First-principles data

## Zn6VMg in P4/mmm
r2SCAN results
cell volume per atom: 14.8 Å3/atom

## Au3Ca6N in P21/c
r2SCAN results
Drude plasma frequency: 1.47 eV
root-mean-square Fermi velocity: 2.41 ×10⁵ m/s
ρλ: 59.1 ×10⁻¹⁶ Ω m²
lowest plasma frequency ω_p: 1.37 eV
ħω_p (max): 1.55 eV
resistivity scaling figure of merit ρλ for the best axis: 53.7 ×10⁻¹⁶ Ω m²

## GaMn6CrN2 in P4/mmm
r2SCAN results
CIELAB lightness L*: 72
a*: 0.00
CIELAB b* (+ yellow, − blue): 0.00
C* value in CIELAB color space: 0.00

## Ca5Ba7 in Cmmm
r2SCAN results
elastic tensor component C11: 14.9 GPa
elastic tensor component C12: 8.4 GPa
elastic tensor component C13: 9.2 GPa
elastic tensor component C22: 11.8 GPa
elastic tensor component C23: 10.5 GPa
elastic tensor component C33: 11.8 GPa

## Zn2EuSb2 in P-3m1
r²SCAN+rVV10 results
centroid of the occupied Sb 5s PDOS (E_F = 0): -10.02 eV
n(Sb 5p) per atom summed over filled states: 4.3
centroid of the occupied Sb 5p PDOS (E_F = 0): -3.09 eV

## Bi2Sc4AsTe in P2/m
r²SCAN+rVV10 results
elastic tensor component C44: 58.9 GPa
elastic tensor component C55: 57.8 GPa
elastic tensor component C66: 44.7 GPa
elastic tensor component C15: -18.0 GPa
elastic tensor component C25: 17.9 GPa
elastic tensor component C35: -0.4 GPa

## PtRhFeMg in F-43m
r2SCAN results
imaginary part of the dielectric constant due to interband transitions at 0.5 eV: 34
imaginary part of the dielectric constant due to interband transitions at 0.75 eV: 24
imaginary part of the dielectric constant due to interband transitions at 1 eV: 24
imaginary part of the dielectric constant due to interband transitions at 1.25 eV: 28
imaginary part of the dielectric constant due to interband transitions at 1.5 eV: 27
imaginary part of the dielectric constant due to interband transitions at 2 eV: 22

## half-Heusler SnCoZr, 119Sn Mössbauer parameters
r2SCAN results
Sn Mössbauer shift δ (w.r.t. CaSnO3 or SnO2): 1.54 mm/s
Mössbauer quadrupole splitting of tin: 0.04 mm/s
principal component of the electric field gradient at the tin site: -0.43 ×10²¹ V/m²
asymmetry parameter η of the Sn EFG tensor: 0.00

## ordered W0.5Mo0.5S2 in Amm2
HSE06 results
computed lowest direct bandgap: 2.14 eV
bandgap calculated with spin–orbit coupling (SOC): 1.50 eV
computed lowest direct energy gap with spin–orbit effects: 1.95 eV
experiment: W0.5Mo0.5S2 (alloy, P63/mmc): smallest direct gap = 1.92 eV (80 K, reflectance), band gap = 1.4 eV (photoluminescence at ambient conditions)

## MgCu2K3Cl9 in P-3m1
HSE06 results
largest absolute integrated magnetization in any Cu atomic sphere: 0.70 Bohr magnetons

## Mo4Nd2O15 in P-1
r2SCAN results
elastic tensor component C24: 2.9 GPa
elastic tensor component C25: 4.2 GPa
elastic tensor component C26: -2.2 GPa
elastic tensor component C34: 6.3 GPa
elastic tensor component C35: 0.3 GPa
elastic tensor component C36: -2.4 GPa

## NpCa2O5 in Cmcm
r2SCAN results
cell volume per atom: 16.5 Å3/atom

## BeLi2Cl4 in Pnma
r2SCAN results
mean Bader atomic volume of lithium: 3.7 Å3
mean Bader atomic volume of beryllium: 1.8 Å3
mean Bader atomic volume of chlorine: 30.6 Å3

## Sn2NpCl8 in C2/m
r²SCAN+rVV10 results
net spin moment: 0.27 μB per atom

## C15H13FN2O3 in P-1
r²SCAN + spin-orbit coupling results
SOC-induced valence-band spin splitting: 0.00 meV
spin-splitting coefficient α_VB: 0.00 eV Å
conduction band spin-splitting energy: 0.00 meV
coefficient α of the linear-in-k spin splitting in the conduction band: 0.00 eV Å

## Hf5In3 in P4/mmm
r2SCAN results
imaginary part of the dielectric constant due to interband transitions at 0.5 eV: 26
imaginary part of the dielectric constant due to interband transitions at 0.75 eV: 23
imaginary part of the dielectric constant due to interband transitions at 1 eV: 22
imaginary part of the dielectric constant due to interband transitions at 1.25 eV: 25
imaginary part of the dielectric constant due to interband transitions at 1.5 eV: 23
imaginary part of the dielectric constant due to interband transitions at 2 eV: 23

## Sc4GeAs2P in P2/m
r2SCAN results
n(As 4s) per atom summed over filled states: 1.6
centroid of the occupied As 4s PDOS (E_F = 0): -10.42 eV
n(As 4p) per atom summed over filled states: 4.0
centroid of the occupied As 4p PDOS (E_F = 0): -2.31 eV
n(P 3p) per atom summed over filled states: 4.1
centroid of the occupied P 3p PDOS (E_F = 0): -2.38 eV

## Pd5PaLi2 in I4/mmm
r2SCAN results
(ρλ)_max (worst transport axis): 37.5 ×10⁻¹⁶ Ω m²

## ZnGa5Bi in P4/mmm
r2SCAN results
CIELAB lightness L*: 95
a*: 0.00
CIELAB b* (+ yellow, − blue): 2
C* value in CIELAB color space: 2

## PuI4 in P-1
r²SCAN+rVV10 results
density-of-states mass m_d* for holes: 3.9 mₑ
effective DOS N_v (T = 300 K): 1.9e+20 cm⁻³
energy separation to the next valence band of the same spin: 0.01 eV

## AuCuLaCa in F-43m
r2SCAN results
cell volume per atom: 24.2 Å3/atom

## Zr2Pu2O7 in Fd-3m
HSE06 results
computed lowest direct bandgap: 2.47 eV

## Ba2PdIrO6 in C2/m
r²SCAN shifted to the HSE06 gap results
index of refraction for 589 nm light polarized perpendicular to the bc-plane: 2.28
refractive index at 589 nm for light polarized along b: 2.32
refractive index at 589 nm for light polarized along c: 3.26

## AlInCu2Pt2Hf2 in P-4m2
r2SCAN results
cell volume per atom: 16.3 Å3/atom